According to DFT (PBEsol), a (110)-oriented surface of chalcopyrite NaPN2 (I-42d, tetragonal) (8.8 Å film) has an ionization potential of 5.24 eV.

According to DFT-LDA, monoclinic LiAgBi2I8 (C2/m, monoclinic) has a hole mass (harmonic mean over directions) of 1.109 m_e.

According to RPBE, a (010)-oriented surface of monoclinic PdTeSe (C2/m, monoclinic) (5.9 Å film) (remark: doubtful) has a density of states within about 0.2 eV of the Fermi level of 0.347 states/eV per atom.

At the EAM (force field) level, L12 AgPd3 shows a volume of 15.2 Å³ per atom.

According to r2SCAN meta-GGA, Yb2SeS (P4/mmm) has a volume of 23.1 Å³ per atom.

At the PBEsol+U level, Ni substituting for Zn (Ni_Zn) in monoclinic MgCdZnO3 (Cm, monoclinic) (1 in 6) shows a computed widest gap near the Fermi level of 0.254 eV and a computed gap between filled and empty levels of 0.232 eV.

According to PBEsol+D3(BJ), a (100)-oriented surface of orthorhombic Cd2SeTe (Pmn2_1, orthorhombic) (4.4 Å film) has a computed band gap of 2.45 eV.

At the DFT (PBE) level, Bi substituting for S (Bi_S) (next to 3 Rh) in a sheet of SbRhS4 (6.25% Bi) (remark: doubtful) shows a work function of 5.46 eV.

At the DFT-LDA level, B substituting for N (B_N) in B1 ZrN (1 in 16) (remark: doubtful: it includes the strain energy of another functional's geometry) shows a substitution energy of 3.14 eV.

According to vdW-DF-cx, Zn substituting for Ga (Zn_Ga) (next to 3 N) in trigonal Ga6N3AsP2 (P31m, trigonal) (5.56% Zn) has a density of states within about 0.4 eV of the Fermi level of 0.113 states/eV per atom.

At the DFT (PBE) level, a (100)-oriented surface of tetragonal In2AlP2Sb (I4mm, tetragonal) (7.4 Å film) shows a density of states within about 0.2 eV of the Fermi level of 0.337 states/eV per atom.

At the DFT (PBEsol) level, tetragonal NbS2 (I4_1/amd, tetragonal) shows a lattice constant a of 4.814 Å, a lattice constant c of 9.543 Å, a density of 4.716 g/cm³, a mean distance to the nearest neighbour of 2.410 Å and a shortest distance between two atoms of 2.410 Å. Experimentally, NbS2 (rhombohedral, R3m) has a density of 4.4 g/cm³ (298 K).

According to SCAN, the (100) surface of In3As2Sb (I-4m2) (4.4 Å film) has an electron affinity of 3.75 eV.

According to PBE+D3, a (11-20)-oriented surface of rhombohedral GaAlO3 (R3c, rhombohedral) (7.4 Å film) has a computed smallest direct gap of 2.115 eV. Experiment gives GaAlO3 (alloy, R-3c) a band gap of 6.45 eV (film, XPS energy-loss onset).

At the revPBE+D3(BJ) level, an atomically thin sheet of rhombohedral InGaSe2 (R3m, rhombohedral) (2 layers) shows a cleavage energy of 0.50 J/m².

According to HSE06@PBE, a (0001)-oriented surface of beta-Ge3N4 (P6_3/m, hexagonal) (6.2 Å film) has a computed band gap of 2.11 eV.